HgCd3Se4 [P-4m2, #115], temperature: 300 / r2SCAN+rVV10 / lattice thermal conductivity along the most conductive direction at 300 K (BTE, r2SCAN) 0.97 W/mK / direction-averaged phonon thermal conductivity of the isotopically pure crystal at 300 K from the Boltzmann transport equation with r2SCAN 0.86 W/mK / Γ_4ph/Γ_total of heat-carrying phonons (r2SCAN+vdW, 300 K) 37 % / mean free path above which phonons carry half of the heat at 300 K (Boltzmann transport, r²SCAN) 6.3 nm / r2SCAN phonon thermal conductivity in the a direction at 300 K from Boltzmann transport theory 0.97 W/mK / b-axis κl at T = 300 K obtained by solving the BTE with the r²SCAN functional 0.97 W/mK
Mg2AlSbN4 [Pmn21], temperature: 300 / r2SCAN / lattice thermal conductivity along the most conductive direction at 300 K (BTE, r2SCAN) 61.36 W/mK / direction-averaged phonon thermal conductivity of the isotopically pure crystal at 300 K from the Boltzmann transport equation with r2SCAN 58.55 W/mK / fractional four-phonon contribution to the inverse lifetime of heat-carrying phonons at 300 K from Boltzmann transport theory at the r2SCAN level 1.9 % / mean free path above which phonons carry half of the heat at 300 K (Boltzmann transport, r²SCAN) 379.2 nm / r2SCAN phonon thermal conductivity in the a direction at 300 K from Boltzmann transport theory 61.36 W/mK / b-axis κl at T = 300 K obtained by solving the BTE with the r²SCAN functional 47.14 W/mK
layered alpha-LiAlO2, temperature: 300, grain: 20 / r2SCAN / lattice thermal conductivity along the most conductive direction at 300 K (BTE, r2SCAN) 30.40 W/mK / direction-averaged phonon thermal conductivity of the isotopically pure crystal at 300 K from the Boltzmann transport equation with r2SCAN 24.86 W/mK / fractional four-phonon contribution to the inverse lifetime of heat-carrying phonons at 300 K from Boltzmann transport theory at the r2SCAN level 15.3 % / mean free path above which phonons carry half of the heat at 300 K (Boltzmann transport, r²SCAN) 15.9 nm / r2SCAN phonon thermal conductivity in the a direction at 300 K from Boltzmann transport theory 30.40 W/mK / b-axis κl at T = 300 K obtained by solving the BTE with the r²SCAN functional 30.40 W/mK [lab value: LiAlO2 (P41212): thermal conductivity = 13.5 W/(m K) (300 K, experimental value quoted from Ortiz et al.)]
Be4B6O12S [P63mc, #186] / r2SCAN / lattice thermal conductivity along the most conductive direction at 300 K (BTE, r2SCAN) 45.85 W/mK
BeSiPON3 [P21/m, #11], temperature: 300, grain: 20 / r2SCAN / lattice thermal conductivity along the most conductive direction at 300 K (BTE, r2SCAN) 221.10 W/mK / direction-averaged phonon thermal conductivity of the isotopically pure crystal at 300 K from the Boltzmann transport equation with r2SCAN 127.62 W/mK / fractional four-phonon contribution to the inverse lifetime of heat-carrying phonons at 300 K from Boltzmann transport theory at the r2SCAN level 2.4 % / mean free path above which phonons carry half of the heat at 300 K (Boltzmann transport, r²SCAN) 147.8 nm / r2SCAN phonon thermal conductivity in the a direction at 300 K from Boltzmann transport theory 85.63 W/mK / b-axis κl at T = 300 K obtained by solving the BTE with the r²SCAN functional 221.10 W/mK
Zn4TeSe3 [P-43m, #215] / r2SCAN+rVV10 / lattice thermal conductivity along the most conductive direction at 300 K (BTE, r2SCAN) 13.91 W/mK / increase in lattice thermal conductivity on isotopic purification at 300 K (dispersion-corrected r2SCAN) 4.0 %
α-AlF3, temperature: 300 / r2SCAN / lattice thermal conductivity along the most conductive direction at 300 K (BTE, r2SCAN) 25.55 W/mK / direction-averaged phonon thermal conductivity of the isotopically pure crystal at 300 K from the Boltzmann transport equation with r2SCAN 20.67 W/mK / fractional four-phonon contribution to the inverse lifetime of heat-carrying phonons at 300 K from Boltzmann transport theory at the r2SCAN level 7.0 % / mean free path above which phonons carry half of the heat at 300 K (Boltzmann transport, r²SCAN) 12.6 nm / r2SCAN phonon thermal conductivity in the a direction at 300 K from Boltzmann transport theory 18.24 W/mK / b-axis κl at T = 300 K obtained by solving the BTE with the r²SCAN functional 18.24 W/mK [lab value: AlF3 (phase not stated): thermal conductivity = 0.31 W/(m K) (cross-plane, 0.194-0.544 um film on sapphire)]
ZrMo2O8 [C2/m] / r2SCAN+rVV10 / lattice thermal conductivity along the most conductive direction at 300 K (BTE, r2SCAN) 2.76 W/mK